Calculated properties

Compound & Space group & System & Functional & Remark & Result & expt. \\
\hline
cubic barium fluoride & Fm-3m, cubic & - & DFT-PBE & doubtful & lattice constant a 6.239 Å; mean distance to the nearest neighbour 2.701 Å; shortest distance from Ba to its first shell of neighbours 2.701 Å; longest distance from Ba to its first shell of neighbours 2.701 Å & a = 6.2 Å (cubic, 300 K) \\
Ca3In & Fm-3m, cubic & under biaxial strain of +1% in the (001) plane & MACE-MPA-0 (machine-learned potential) & - & energy relative to the unstrained cell 0.438 meV/atom; mean in-plane stress, positive in tension 0.222 GPa & - \\
TiSO5 & Pnma & - & DFT-PBEsol & - & volume 13.7 Å³/atom & volume = 12.95 Å³/atom (298 K, diffraction) \\
Ru (ruthenium) & Im-3m, cubic & - & DFT (LDA) & - & volume 13.4 Å³/atom & Ru (P63/mmc): volume = 13.55 Å³/atom (diffraction) \\
RuIr & P-6m2, hexagonal & under biaxial strain of -0.5% in the (10-10) plane & DFT-PBEsol & - & calculated band gap 0.00 eV & - \\
CrSi2 (chromium disilicide) & Fm-3m, cubic & - & MACE-MPA-0 (machine-learned potential) & without LO-TO splitting & highest zone-center phonon 323 cm-1 & CrSi2 (P6422): highest zone-centre phonon = 456 cm⁻¹ (single crystal, 295 K, circularly polarised Raman) \\
FeNiCdZn & Pmm2, orthorhombic & - & revPBE & - & calculated band gap 0.00 eV & - \\
Hg2BiBr & R3m, rhombohedral & - & PBEsol+D3(BJ) & doubtful: it includes the strain energy of another functional's geometry & formation energy -0.06 eV/atom & - \\
NaBH8O7 & P-1 & -2% biaxial strain in the (001) plane & PBE+D3(BJ) & - & lattice constant a 6.482 Å; lattice constant b 6.842 Å; lattice constant c 7.331 Å; density 1.840 g/cm³; mean distance to the nearest neighbour 1.152 Å; shortest distance from H to its first shell of neighbours 0.978 Å & NaBH8O7 (P-1): a = 6.837 Å (single crystal, single-crystal X-ray diffraction, on the paper's own axes); unstrained NaBH8O7 (P-1): density = 1.7 g/cm³ \\
MgZn2O3 & P-3m1 & at 12 GPa & rigid-ion Morse (force field) & - & volume 8.7 Å³/atom & - \\
CuIn2Te4 & I-4, tetragonal & - & MACE-MPA-0 (machine-learned potential) & - & formation energy -0.28 eV/atom & - \\
B2 PdIn & - & - & DFT-PBEsol & - & density of states within about 0.2 eV of the Fermi level 0.353 states/eV per atom; mean Fermi velocity 10.31 10⁵ m/s; melting point 1235 K & melting point = 1285 °C (CsCl type) \\